HfO$_4$Sn (space group P2/c) by PBE → maximum phonon frequency at Γ (simulation cell) 737.9 cm^-1
Ga$_2$In$_4$SSe$_5$ (space group Cm) by HSE06@PBE → calculated smallest valence-to-conduction band gap at the same k-point 1.132 eV
Nb$_2$O$_{15}$Ta$_4$ (space group Cm) by MACE-MPA-0 (machine-learned potential) → V/N 13.4 Å³ per atom
Ca2Ir2S5O (space group Amm2) by SevenNet-l3i5 (machine-learned potential) → G$_{VRH}$ 17.09 GPa, Young's modulus E in the Hill approximation 47.32 GPa, maximum phonon frequency at Γ (simulation cell) 369.3 cm^-1, VRH Poisson's ratio 0.385, speed of sound (longitudinal, polycrystalline) 3.966 km/s, isotropic aggregate V$_S$ 1.718 km/s
α-cristobalite SiO2 (space group P41212), (001) surface, 7.0 Å film by PBEsol → calculated smallest valence-to-conduction band gap at the same k-point 3.578 eV [measured: bulk SiO2 (P42/mnm): optical gap 8.75 eV (single crystal, 290 K, optical absorption threshold)]
PtS$_2$ (space group P$\bar{3}$m1), atomically thin sheet, 5 layers by PET-OMAD-S+D3(BJ) (machine-learned potential) → cleavage energy 1.00 J/m2
chalcopyrite MgN$_2$Si (space group I$\bar{4}$2d), (110) slab, 6.5 Å film by HSE06@PBE → calculated bandgap 3.57 eV [measured: bulk MgN2Si (Pna21): band gap 5.6 eV (X-ray emission and absorption)]
AsGaInN (space group P3m1), (11$\bar{2}$0) slab, 7.5 Å film by PBEsol → γ$_{surf}$ 0.54 J/m2
Hf2Co3GeSi3 (space group Amm2) by PBE → calculated bandgap 0.00 eV
PtAs2 (space group P-3m1), (10-11) surface, 10.5 Å film by PBE → work function Φ 4.60 eV
BrRe$_3$Se$_2$Te$_2$ (space group P$\bar{1}$) by PBE → conduction-band effective mass 1.05 mₑ
MgO$_4$Sn$_3$ (space group I4mm), atomically thin sheet, 2 layers by r2SCAN+D3(BJ) → mean distance to the closest neighbouring atom 2.068 Å, thickness between the outermost atoms 6.942 Å, average spacing between neighboring layers 4.650 Å
Sc2GaAlO6 (space group R3) by MACE-MPA-0 (machine-learned potential) → V/N 10.5 Å³ per atom
AuInPdSn (space group P3m1) by PET-MAD-S 1.6 (machine-learned potential) → single-crystal elastic constant C44 44.29 GPa, VRH Poisson's ratio 0.379
NbAs2 (space group I4/mmm), (110) surface, 9.6 Å film by PBEsol → electronic density of states near the Fermi level (within about 0.2 eV) 0.402 states/eV per atom
MoO$_{10}$TiV$_2$ (space group P4mm), oxygen-site chlorine (next to 1 V), 10% Cl by PBE → average distance from the dopant site to its nearest neighbor 2.245 Å, per-atom volume change ΔV/V$_0$ 30.99 %